Simulation summary

We ran MACE-MPA-0 (machine-learned potential) on ordered Mg<sub>0.25</sub>Zn<sub>0.75</sub>Te (space group Pmm2) and found that its atomic volume is 31.0 Å3/atom.

Measurements on NaO4I (I41/a) find a volume of 14.18 Å³/atom (diffraction). We ran PBE on scheelite-type NaO<sub>4</sub>I and found that its atomic volume is 15.3 Å3/atom.

We ran LDA on CdSnO3 (space group R32) (remark: doubtful: it includes the strain energy of another functional's geometry) and found that its formation energy from the elements is -1.69 eV atom⁻¹.

When ordered W<sub>0.5</sub>Mo<sub>0.5</sub>PBr (space group P-6m2) is calculated with WC (remark: doubtful: it includes the strain energy of another functional's geometry), the formation energy from the elements is -0.03 eV atom⁻¹.

In experiments on Fe3O4 (magnetite, Fd-3m) at ambient pressure, the saturation moment per atom is 0.586 μB (0 K). When magnetite (Fe<sub>3</sub>O<sub>4</sub>) (space group Fd-3m) (at 8 GPa) is calculated with WC, the magnetic moment per atom is 0.56 μB/atom.

We ran r²SCAN on ζ-Fe2N-type W<sub>2</sub>C (+1.6% uniaxial deformation along [001]) and found that its D(E) averaged from about 0.4 eV below to about 0.4 eV above E<sub>F</sub> is 0.450 states/eV per atom, its strain energy is 3.954 meV/atom and its σ<sub>uniaxial</sub> (tensile > 0) is 6.424 GPa.

We ran PET-OMAD-S+D3(BJ) (machine-learned potential) on ordered GaTe<sub>0.25</sub>Se<sub>0.25</sub>S<sub>0.5</sub> (space group P3m1) (-2% uniaxial deformation along [1-100]) and found that its lowest Γ-point phonon frequency excluding acoustic modes (imaginary reported as negative) is 30.35 cm-1.

We ran PBE on Y<sub>3</sub>Fe<sub>3</sub>Ga<sub>4</sub>Al<sub>4</sub> (space group Immm) and found that its unit cell dimension a is 4.230 angstrom, its cell parameter along the b axis is 9.404 angstrom and its lattice constant c is 12.35 angstrom.

We ran PET-OMAD-S (machine-learned potential) on YSc<sub>2</sub>AlN<sub>4</sub> (space group Cm) and found that its atomic volume is 11.3 Å3/atom.

As measured, AgBr (Fm-3m) has a band gap of 2.68 eV (4.2 K, analysis of the indirect optical absorption edge). When B3 AgBr is calculated with PBE0, the calculated E<sub>gap</sub> is 2.68 eV.

When GaAl5N6 (space group P3m1) is calculated with MACE-MPA-0 (machine-learned potential), the atomic volume is 10.8 Å3/atom.

When hieratite (K<sub>2</sub>SiF<sub>6</sub>) is calculated with PBE, the static k value is 6.4.